trigonal ordered GaSe0.5S0.5 in P-3m1
functional: r²SCAN
high-frequency dielectric constant ε_∞ (r2SCAN): 6.33
measured: GaSe0.5S0.5 (alloy, P63/mmc): electronic permittivity 6.21 (single-oscillator fit of optical refractive index)

Sr4Mn3O9 in P-6
functional: r²SCAN+U
ΔE_f: -2.59 eV per atom